| compound | symmetry | case | method | remark | result | expt. |
|---|---|---|---|---|---|---|
| elemental cadmium | Fm-3m | - | DFT (LDA) | - | V/N 19.8 Å^3/atom | Cd (P63/mmc): volume 21.59 Å³/atom (diffraction) |
| Pt3SSe5 | P3m1 | (0001) in-plane biaxial strain of +1.5% | PBE+D3(BJ) | - | V/N 19.4 Å^3/atom | - |
| W4NbC5 | I4/mmm | - | PET-OMat-S (machine-learned potential) | - | elastic tensor component C44 48.66 GPa | - |
| GdMnP | P-62m | - | PBE+U | - | a-axis lattice constant 6.927 Å; c 3.930 Å | - |
| PbSnO2 | - | sheet, +1% biaxial strain in its plane | PBE0@PBE | doubtful | electron affinity 2.62 eV | - |
| Nb2S5 | C2/m | - | DFT-PBE | - | average distance from the S site to the atoms in its nearest-neighbour shell 2.329 Å | - |
| P4O3S3 | C2 | - | PBE+D3(BJ) | - | formation energy per atom -0.77 eV per atom | - |
| YLuAl2O6 | P-3m1 | (10-10) in-plane biaxial strain of +1% | DFT-r2SCAN | - | orientationally averaged effective hole mass (harmonic average) 1.284 mₑ; strain energy Es 1.971 meV atom⁻¹; average in-plane normal stress (+ tensile, − compressive) 2.989 GPa | - |
| TaNbNi6 | Pmm2 | (100) in-plane biaxial strain of -1.5% | WC | - | D(E) averaged from about 0.2 eV below to about 0.2 eV above EF 0.634 states/eV per atom | - |
| iron monosulfide | P6_3/mmc | - | DFT-PBE | - | D(E) averaged from about 0.2 eV below to about 0.2 eV above EF 1.051 states/eV per atom; ⟨vF⟩ 2.530 10⁵ m/s | - |
| Ta3Se4S2 | - | 2D form, cell parameters taken from Pt3Se4S2 | SCAN | - | D(E) averaged from about 0.2 eV below to about 0.2 eV above EF 0.394 states/eV per atom | - |
| AgNiAl | R3m | - | EAM (force field) | doubtful: it relaxed to a cell whose proportions differ from the given one's by over 8% | lowest Γ-point phonon frequency excluding acoustic modes (imaginary reported as negative) 79.68 cm-1 | - |
| CoNbSe4 | P-6m2 | - | rev-vdW-DF2 | - | mass per unit volume 6.408 g/cc; mean distance to the closest neighbouring atom 2.495 Å; a-axis lattice constant 3.415 Å; c 12.00 Å; mean distance between the cobalt site and the 6 closest atoms 2.390 Å | - |
| PbFCl-type BaFI | - | - | HSE06@PBE | - | theoretical min. direct gap 4.994 eV | - |
| chalcopyrite zinc germanium diarsenide | - | (110) in-plane biaxial strain of -1.5% | PBE+D3(BJ) | - | average electron effective mass 0.03 mₑ | - |
| HfSnSSe3 | P3m1 | - | DFT (LDA) | - | V/N 23.2 Å^3/atom | - |
| 1T-platinum ditelluride | - | - | vdW-DF-cx | - | D(E) averaged from about 0.2 eV below to about 0.2 eV above EF 0.421 states/eV per atom | - |
| LuSiGeNbO8 | I-4m2 | - | DFT-HSE06 | - | theoretical min. direct gap 4.732 eV | - |
| CuInSSe | Pmm2 | -1.5% uniaxial strain parallel to [100] | MACE-MPA-0 (machine-learned potential) | - | lowest Γ-point phonon frequency excluding acoustic modes (imaginary reported as negative) 55.08 cm-1 | - |
| yttrium orthoniobate | P-4m2 | under an applied pressure of 12 GPa | DFT-PBEsol | - | volume strain εV -5.680 % | - |
| monoclinic gallia | - | +3% uniaxial strain parallel to [010] | PET-OMAD-S (machine-learned potential) | - | V/N 10.7 Å^3/atom | unstrained Ga2O3 (C2/m): volume 10.44 Å³/atom (273 K, diffraction) |
| Pb2OS | P-4m2 | - | rev-vdW-DF2 | - | mass per unit volume 8.449 g/cc; mean distance to the closest neighbouring atom 2.651 Å; a-axis lattice constant 4.701 Å; c 4.113 Å; mean distance between the lead site and the 4 closest atoms 2.651 Å | - |
| TaReS3Se | P3m1 | - | PBE+rVV10L | - | D(E) averaged from about 0.2 eV below to about 0.2 eV above EF 0.687 states/eV per atom; spin polarization near the Fermi level 14.37 %; largest on-site spin moment 0.281 μ_B | - |
| TiGeSi | F222 | -3% uniaxial strain along [100] | DFT-PBEsol | - | D(E) averaged from about 0.2 eV below to about 0.2 eV above EF 0.379 states/eV per atom; strain energy Es 11.83 meV atom⁻¹; uniaxial stress (tension positive) -8.445 GPa | - |
| ScBi2AlO6 | R3 | - | DFT-PBEsol | - | formation energy per atom -2.34 eV per atom | - |
| InGaSb2 | P3m1 | - | DFT-PBE | without LO-TO splitting | highest-frequency Γ mode without LO–TO splitting 198 cm-1 | - |
| h-magnesium monoxide | - | - | HSE06@PBE | - | theoretical min. direct gap 4.866 eV | MgO (NaCl type, Fm-3m): band gap 8.0 eV |
| Cs2Au2Br3Cl3 | Fmm2 | - | PET-OMAD-S (machine-learned potential) | - | bulk modulus K 15 GPa | - |
| Ge3Si3N8 | Pm | +1.6% biaxial strain in the (001) plane | DFT-r2SCAN | - | a-axis lattice constant 7.935 Å; b-axis length 3.041 Å; c 7.801 Å; mass per unit volume 4.245 g/cc; mean distance to the closest neighbouring atom 1.775 Å; shortest Ge–neighbor distance in the first coordination shell 1.814 Å | - |
| Co2Cu | I4/mmm | - | r2SCAN+rVV10 | doubtful: it includes the strain energy of another functional's geometry | formation energy per atom 0.12 eV per atom | - |
| LiFeRhO4 | Imma | - | PBE+U | - | V/N 11.0 Å^3/atom | - |
| MgZn2O3 | Imm2 | +1.6% equibiaxial strain in (001), other strain components zero | PET-OMAD-S (machine-learned potential) | - | strain energy Es 5.161 meV atom⁻¹; average in-plane normal stress (+ tensile, − compressive) 4.230 GPa | - |